cubic CaLaCd<sub>2</sub>(110) surface (Fm-3m, cubic), slab thickness = 8.1 Å
functional: PBE+D4
work function: 3.1 eV

rutile magnesium fluoride(101) surface, slab thickness = 10.3 Å
functional: HSE06@PBE
electron affinity: 1.8 eV

tetragonal Pb<sub>2</sub>SSe(110) surface (P4/mmm, tetragonal), slab thickness = 6.0 Å
functional: DFT (PBE)
electron affinity: 2.8 eV

monoclinic SeS<sub>2</sub> (selenium disulfide) (C2, monoclinic)
functional: PBE+D4
hole mass (harmonic mean over directions): 0.399 m_e

tetragonal MgHgS<sub>2</sub> (P4/mmm, tetragonal)
functional: r2SCAN meta-GGA
energy of formation: -0.8 eV/atom

trigonal Al<sub>2</sub>PSb (P3m1, trigonal)
functional: DFT (PBEsol)
volume: 25 Å³/atom

BaCaGa4P4 (P-3m1)
functional: DFT (PBE)
density of states within about 0.4 eV of the Fermi level: 0.058 states/eV per atom

Tl2ZnI2Cl2 (P21)
functional: DFT (PBE)
calculated band gap: 3.4 eV

Al2Ir (P4/mmm), neutral Ir vacancy, 24-atom cell, Ir-rich
functional: PW91
remark: doubtful: it includes the strain energy of another functional's geometry
defect formation energy: 2.5 eV

rhombohedral InGaSeTe (R3m, rhombohedral)
functional: PBE+D3(BJ)
calculated band gap: 0.4 eV

β-gallium(III) oxide(100) surface (C2/m, monoclinic), slab thickness = 11.9 Å
functional: optB86b-vdW
ionization energy: 7.2 eV

Sc2TaNbN4O2 (Amm2)
functional: r2SCAN meta-GGA
energy of formation: -2.1 eV/atom

monoclinic PbSb<sub>2</sub>O<sub>3</sub>S<sub>3</sub> (Cm, monoclinic), neutral Pb on the Sb site, 27-atom simulation cell, with respect to the elemental phases
functional: DFT (PBEsol)
defect formation energy: 2.1 eV

orthorhombic SnGe<sub>3</sub>O<sub>8</sub> (Immm, orthorhombic), neutral vacant Ge site (site 2 of 2), 36-atom supercell
functional: HSE06 hybrid DFT
calculated widest gap near the Fermi level: 0.873 eV
calculated gap between filled and empty levels: 0.000 eV
net spin moment of the cell: 4 μB
largest spin moment on one atom: 0.622 μB

monoclinic Co<sub>3</sub>Ni<sub>3</sub>Sn<sub>4</sub>TeS<sub>3</sub> (Cm, monoclinic)
functional: SevenNet-l3i5 (machine-learned potential)
highest zone-centre vibration of the computed cell: 372.4 cm⁻¹

orthorhombic WIrO<sub>4</sub> (Cmmm, orthorhombic), In-for-W substitution, 1 out of 4
functional: DFT (PBE)
density of states within about 0.4 eV of the Fermi level: 0.368 states/eV per atom

rhombohedral Sc<sub>3</sub>InGaN<sub>5</sub> (R3m, rhombohedral)
functional: DFT-LDA
mean electronic relative permittivity: 9.363
long-wavelength refractive index (mean over directions): 3.060

orthorhombic CoNi<sub>2</sub>Cu (Pmm2, orthorhombic)
functional: EAM (force field)
volume: 11 Å³/atom

Si3CGe2 (P3m1), (11-20) surface, 7.3 Å film
functional: DFT (PBEsol)
work function: 4.7 eV

PdPt3Ge2Si2 (Pm)
functional: PET-MAD-S 1.6 (machine-learned potential)
energy of formation: -0.6 eV/atom

tetragonal GePb<sub>2</sub> (I-4m2, tetragonal)
functional: PET-OMAD-S (machine-learned potential)
energy of formation: 0.3 eV/atom

rock-salt zirconium nitride (Fm-3m, cubic)
functional: r2SCAN meta-GGA
bulk modulus: 265 GPa
measured: bulk modulus = 248 GPa

tetragonal Si<sub>5</sub>C (I-4m2, tetragonal), P-for-Si substitution (site 2 of 3), 1 out of 45
functional: r2SCAN meta-GGA
density of states within about 0.4 eV of the Fermi level: 0.108 states/eV per atom

CuGaSeTe (Cc), (010) surface, 12.3 Å film
functional: DFT (PBE)
remark: doubtful: it includes the strain energy of another functional's geometry
surface energy: 0.3 J/m2

trigonal In<sub>6</sub>PN<sub>5</sub>(10-10) surface (P31m, trigonal), slab thickness = 10.9 Å
functional: DFT-LDA
ionization energy: 5.4 eV

KTiPBr (R3m), (11-20) surface, 7.5 Å film
functional: DFT-LDA
remark: doubtful: the cells may differ in a second way, such as a distortion that only some of them made, so their differences needn't come from the stated change
electron affinity: 2.7 eV

InGa2AlSb4 (R3m)
functional: DFT (PBEsol)
lattice constant a: 4.406 Å
lattice constant c: 43.18 Å

w-BN (P63mc), (11-20) surface, 12.7 Å film
functional: revPBE
electron affinity: 2.5 eV
measured: BN (cubic, F-43m): electron affinity = -0.3 eV

Ga3AsSbP (Cm)
functional: PBE+D3
remark: doubtful: it includes the strain energy of another functional's geometry
energy of formation: -0.3 eV/atom

rhombohedral LaY(11-20) surface (R3m, rhombohedral), slab thickness = 5.5 Å
functional: DFT (PBE)
density of states within about 0.2 eV of the Fermi level: 2.127 states/eV per atom

zinc-blende tin carbide(110) surface, H-terminated 7.2 Å slab
functional: HSE06@PBE
calculated band gap: 2.9 eV

monoclinic Zr<sub>4</sub>GeSb<sub>7</sub> (Pm, monoclinic), neutral Sb interstitial, 24-atom supercell
functional: DFT (PBEsol)
density of states within about 0.4 eV of the Fermi level: 0.405 states/eV per atom